Computed values

When TiZrB2 (Amm2) is calculated with HSE06, the calculated band gap is 0.0 eV.

When SrCaAu2Sb2 (Cm) is calculated with PET-OMAD-S (machine-learned potential) (remark: doubtful: the cell and its end members may not have kept one structure), the energy of mixing from SrAuSb and CaAuSb in the P-6m2 structure is 6.757 meV/atom.

We ran PBEsol on TaVPd10 (C2/m) (keeping the HfTaPd10 lattice) (remark: without LO-TO splitting) and found that its highest zone-center phonon frequency is 224 cm⁻¹.

When KAuSe2 (P4/mbm) (-2% (100) biaxial strain) is calculated with r2SCAN, the volume is 27 Å³ per atom. Experiment gives unstrained KAuSe2 (P4/mbm) a volume of 27.16 Å³/atom (diffraction).

When In2AlAs2Sb (I-4m2) (at 4.5 GPa) is calculated with PET-MAD-S 1.6 (machine-learned potential), the mean lattice thermal conductivity at 300 K is 8.796 W/(m K), the lattice thermal conductivity across the c axis at 300 K is 10.14 W/(m K) and the mean lattice thermal conductivity at 300 K with a single isotope of each element is 8.818 W/(m K).

We ran r2SCAN on Ta2Nb2VN5 (P-6m2) and found that its lattice constant a is 2.913 Å, its lattice constant c is 14.16 Å, its density is 10.67 g/cm³ and its mean distance to the nearest neighbour is 2.188 Å.

When Cs2MgI2Cl2 (I4/mmm) is calculated with PBEsol, the bulk modulus is 16 GPa.

When ZnSc2In (Pmmm) is calculated with PBEsol, the transverse speed of sound in a polycrystal is 2.721 km/s and the elastic Debye temperature is 333.7 K.

When SnGeSi3 (R3m) is calculated with r2SCAN (remark: without LO-TO splitting), the highest zone-center phonon frequency is 473 cm⁻¹.

When Zr4PtCu (Cmmm) is calculated with EAM (force field) (remark: doubtful: it relaxed to a cell whose proportions differ from the given one's by over 8%; without LO-TO splitting), the highest zone-center phonon frequency is 204 cm⁻¹.

When β-MoGe2 is calculated with BEEF-vdW, the density of states within about 0.2 eV of the Fermi level is 0.248 states/eV per atom and the mean Fermi velocity is 3.786 10⁵ m/s.

We ran HSE06 on MgLuAlO4 (Imma) ([010] axis strained uniaxially by +1%) and found that its calculated band gap is 5.0 eV.

We ran r2SCAN on Ta2ZnAl (Amm2) (+3% biaxial strain in the (001) plane) and found that its lattice constant a is 4.235 Å, its lattice constant b is 3.069 Å, its lattice constant c is 10.35 Å, its density is 11.21 g/cm³, its mean distance to the nearest neighbour is 2.627 Å and its shortest distance from Ta to its first shell of neighbours is 2.709 Å.

When CaAgZn2Al (Imm2) is calculated with PBEsol, the formation energy is -0.2 eV per atom.

We ran r²SCAN+SOC on La5YAu4Ag2 (I4mm) and found that its volume is 26 Å³ per atom.

When CdV4GaC2 (P-6m2) is calculated with PBEsol, the calculated band gap is 0.0 eV.

When 2H-WS2 (P6_3/mmc) (+2% (0001) biaxial strain, out-of-plane dimension fixed) is calculated with HSE06+D3(BJ), the calculated smallest direct gap is 1.966 eV. As measured, unstrained WS2 (P63/mmc) has a smallest direct gap of 1.98 eV (300 K, A exciton transition energy, exciton binding not added).

When MgBeZnSe3 (P3m1) is calculated with LDA+U, the calculated smallest direct gap is 1.997 eV.

We ran r2SCAN on NiAl7 (Fm-3m) (keeping the TiAl7 lattice) and found that its mean distance to the nearest neighbour is 2.821 Å and its mean distance from the Ni site to its 12 nearest neighbours is 2.821 Å.

When akimotoite (MgSiO3) (R-3) is calculated with rigid-ion Morse (force field), the volume is 9 Å³ per atom. In the lab, it shows a volume of 8.75 Å³/atom (diffraction).

We ran TM on CaAu2Si2 (I4/mmm) and found that its density of states within about 0.2 eV of the Fermi level is 0.263 states/eV per atom.

We ran r2SCAN on o-MAX TiMo2AlC2 and found that its resistivity from phonons at 300 K (in the basal plane) is 44.45 μΩ cm, its resistivity from phonons at 300 K (along c) is 101.5 μΩ cm, its electron-phonon coupling constant λ is 0.581 and its electrons' mean free path at 300 K is 3.172 nm.

We ran PBEsol on Ni3InSi2 (P6/mmm) and found that its bulk modulus is 164 GPa.

When LaGdY2Bi2 (C2/m) is calculated with HISS, the calculated band gap is 0.0 eV.